First-principles data

PbZrO4 (I41/a) / r2SCAN / volumetric mass density: 8.24 g/cm³ / E_hull (compound itself excluded from the hull): 47 meV per atom / cohesive energy (E_coh): 5.62 eV per atom
tetragonal LiBeP(0 0 1) surface (P4/nmm) / r2SCAN / E_vac − E_VBM: 3.22 eV
monoclinic SrInAl (C2/m) / r2SCAN / volumetric mass density: 4.63 g/cm³ / E_hull (compound itself excluded from the hull): 15 meV per atom / cohesive energy (E_coh): 3.04 eV per atom / N(E_F): 0.24 per eV per atom
Cs2Ca2TeO6 (C2/m) / AFQMC on cohesion (against r2SCAN) / auxiliary-field quantum Monte Carlo correction to the cohesive energy: -0.06 eV per atom
orthorhombic Ca2Ga2O5 (Ima2) / r2SCAN / ΔE_f: -2.63 eV per atom
orthorhombic Ti3WMo2B4 (Amm2) / r2SCAN / volume per atom: 11.4 Å³/atom
cubic Ca2Ru2O7 (Fd-3m), double counting: fixed, bands: pbesol, kelvin: 600 / PBEsol+DMFT at 600 K with a fixed double counting / spectral weight on magnetic ions normalised to the total at the poorer edge of the DMFT energy gap, assigned 0 if there is no gap or a broad band sets it: 0.00 %
tetragonal CdGa2SnAs4 (I-42m) / r2SCAN / bulk modulus B_0: 63 GPa
Ta6Mo5Mn (Immm) / PBEsol+DMFT at 600 K with a fixed double counting, paramagnetic / DMFT gap in the paramagnetic phase: 0.0 eV / mass renormalisation factor within DMFT: 1.19 / γ per formula unit (DMFT): 20.1 mJ/(mol K²) / instantaneous on-site magnetic moment m_inst (DMFT): 2.169 μB / long-lived local magnetic moment (DMFT): 0.65 μB
chalcopyrite cadmium germanium diarsenide / r2SCAN+rVV10 / shear modulus μ: 31 GPa / Young's modulus: 80 GPa [expt.: shear modulus = 29.5 GPa, Young's modulus = 76.2 GPa]
orthorhombic Lu6Ni2Ga(1 1 0) surface (Immm), treated as non-magnetic / r2SCAN / surface energy per unit area: 1.34 J/m2
tetragonal Li2ZnSnTe4 (I-42m) / HSE06 / computed bandgap: 1.34 eV